| formula | space group | system | functional | remark | theoretical bandgap [eV] | expt. |
|---|---|---|---|---|---|---|
| WTe2 | - | sheet | HSEsol | - | 1.43 | - |
| orthorhombic ordered Sn₀.₂₅Si₀.₇₅O₂ | Fmm2 | - | WC | - | 3.29 | - |
| trigonal Hf₂ZrMoN₄ | P3m1 | under biaxial strain of +2% in the (0001) plane, other dimensions fixed | PBEsol | - | 0.00 | - |
| orthorhombic titanium orthosilicate (TiSiO₄) | Cmmm | under biaxial strain of +1% in the (001) plane, other dimensions fixed | HSE06 | - | 2.66 | - |
| rhombohedral TaW₂N₃ | R32 | - | rSCAN | - | 0.00 | - |
| LiLaP2O7 | I-4m2 | on the lattice of LiLaSb2O7 | revTPSS | - | 0.00 | - |
| orthorhombic ordered Ge₀.₀₆₂₅Si₀.₉₃₇₅ | Amm2 | +1% equibiaxial strain in (010) | r2SCAN | - | 0.73 | - |
| wurtzite gallium arsenide | P6₃mc | - | GW (G0W0 from PBE) | - | 0.87 | GaAs (F-43m): band gap 1.37 eV (surface-barrier photoresponse) |
| Ga2AlAs3 | Imm2 | +1.6% biaxial strain in the (001) plane | PBEsol | - | 0.64 | - |
| Rb3CrBr6 | I4/mmm | - | AM05 | - | 1.14 | - |
| monoclinic In₆AlAs₅Sb₂ | Cm | -1% strain applied along the [010] axis | PBE+D3 | - | 0.00 | - |
| 1T-platinum ditelluride | - | -1% equibiaxial strain in (101̄0) | LDA | - | 0.00 | PtTe2 (layered 1T, P-3m1): band gap 0.5 eV (monolayer, scanning tunneling spectroscopy) |
| orthorhombic LuAgSe₂ | P2₁2₁2₁ | uniaxial [100] strain of +2.4%, laterally clamped | HSE06@PBE | - | 2.22 | - |
| orthorhombic ordered Zr₀.₅Ti₀.₅Cu | Amm2 | -1.6% equibiaxial strain in (100) | PBEsol | - | 0.00 | - |
| rhombohedral ZnSiCl₆ | R3̄ | - | r2SCAN | - | 2.90 | - |
| rhenium ditelluride (ReTe₂) | - | 2D sheet, keeping the WTe₂ lattice | PBEsol | - | 0.00 | - |
| rhombohedral Sr₄HgCdGe₂ | R3̄m | -3% equibiaxial strain in (112̄0) | PBE | - | 0.00 | - |
| tetragonal ScGa₂AlN₄ | P4mm | - | PBE | - | 0.89 | - |
| anatase TiO2 | I41/amd | - | PBEsol | - | 2.08 | band gap 3.2 eV (anatase) |
| orthorhombic TiSi₂O₆ | C222 | - | HSE06 | - | 5.96 | - |
| trigonal Mg₃S₂Se | P3̄m1 | -1% equibiaxial strain in (112̄0) | PBE+D3 | - | 2.04 | - |
| HfZr3O8 | Amm2 | +0.5% uniaxial strain along [100] | PBE | - | 4.10 | - |
| rhombohedral In₅Sn | R32 | +1% equibiaxial strain in (0001) | PBE+SOC | - | 0.00 | - |
| wurtzite magnesium telluride | - | - | LDA | - | 2.28 | band gap 3.49 eV (β, wurtzite, direct) |
| monoclinic zirconium germanate (ZrGeO₄) | P2₁ | - | r²SCANh | - | 4.78 | - |
| La2Cl3I3 | Amm2 | +1.5% uniaxial strain along [100], other dimensions held | optB88-vdW | - | 1.98 | - |
| orthorhombic TiGeO₄ | Cmmm | - | GW (G0W0 from PBE) | - | 2.78 | - |
| tetragonal barium titanate | P4mm | +0.5% strain applied along the [100] axis | HSE06 | - | 3.26 | BaTiO3 (P4mm): band gap 3.3 eV (n-type) |
| trigonal ordered Cd₀.₂₅Zn₀.₇₅S | P3m1 | +1.6% strain applied along the [0001] axis | PBE | - | 1.43 | Cd0.25Zn0.75S (alloy, P63mc): band gap 3.2 eV (film, optical absorption) |
| trigonal CuZn₃O₄ | P3m1 | - | PBEsol | - | 0.00 | - |
| rhombohedral TiTaCSi | R3m | at 6 GPa | PW91 | - | 0.00 | - |
| GaAl2As2Sb | P3m1 | - | PBE | doubtful: so small a gap may close between the k-points | 0.08 | - |